Computed values

| Crystal | Space group | System | Theory | Atomic volume [Å³/atom] | measured |
|---|---|---|---|---|---|
| AgAuAl2S4 | I-4 | - | DFT (PBEsol) | 20.5 | - |
| K3OI | Pm-3m | - | DFT (PBEsol) | 29.2 | volume = 29.49 Å³/atom (diffraction) |
| orthorhombic HgCd3O4 | Pmmm, No. 47 | - | optB88-vdW | 13.8 | - |
| Sr2Ir2AlSi | P4mm | -3% biaxial strain in the (001) plane | hybrid DFT (HSE06) | 24.2 | - |
| hexagonal IrRh | P-6m2, No. 187 | - | LAK | 14.6 | - |
| La4N2S3 | C2/c | - | PET-MAD-S 1.6 (machine-learned potential) | 23.7 | - |
| trigonal La3LuO6 | P3m1, No. 156 | +2.4% [0001] uniaxial strain | PET-OMat-S (machine-learned potential) | 15.8 | - |
| cubic Ag4Si | Im-3m, No. 229 | - | AM05 | 19.5 | - |
| trigonal LaMgNi2Ga2 | P-3m1, No. 164 | pressure: 3 GPa | DFT (r2SCAN) | 17.4 | - |
| tetragonal Na2CuAsS4 | I-42m, No. 121 | - | HSEsol | 22.3 | - |
| tetragonal FeCu2Ga4 | I4/mmm, No. 139 | biaxial ε_∥ = -3%, (100) plane | hybrid DFT (HSE06) | 13.5 | - |
| monoclinic BAl2N3 | Cc, No. 9 | biaxial ε_∥ = +2%, (100) plane | PET-MAD-S 1.6 (machine-learned potential) | 9.0 | - |
| tetragonal Ag2AlBO4 | I-4, No. 82 | - | hybrid DFT (HSE06) | 10.9 | - |
| trigonal Ba2ZnF6 | P-3m1, No. 164 | - | hybrid DFT (HSE06) | 14.7 | - |
| tetragonal InAl3As4 | I-42m, No. 121 | - | vdW-DF3-opt2 | 24.5 | - |
| orthorhombic Hf3ZrCN3 | Pmm2, No. 25 | - | PET-OMAD-S (machine-learned potential) | 11.7 | - |
| CaZr2Ir2 | I4/mmm | - | LAK | 23.1 | - |
| tetragonal NbAu4 | I4/m, No. 87 | - | TM | 17.1 | - |
| monoclinic CdHgSeTe | Pm, No. 6 | +1.6% [001] uniaxial strain | Stillinger-Weber (force field) | 31.0 | - |
| tetragonal Zn4La | I4/mmm, No. 139 | - | PET-MAD-S 1.6 (machine-learned potential) | 18.9 | Zn4La (Cmcm): volume = 20.01 Å³/atom (296 K, diffraction) |
| CrB-type nickel monoboride | - | - | PET-OMat-S (machine-learned potential) | 8.0 | volume = 8.02 Å³/atom (diffraction) |
| In3AlAs2Sb2 | P3m1 | at 4 GPa | HISS+SOC | 27.9 | - |
| YTiN2 | R-3m | - | MS-PBEl | 11.8 | - |
| cubic SnGe5N8 | F-43m, No. 216 | biaxial ε_∥ = +0.8%, (001) plane | DFT-LDA | 10.2 | - |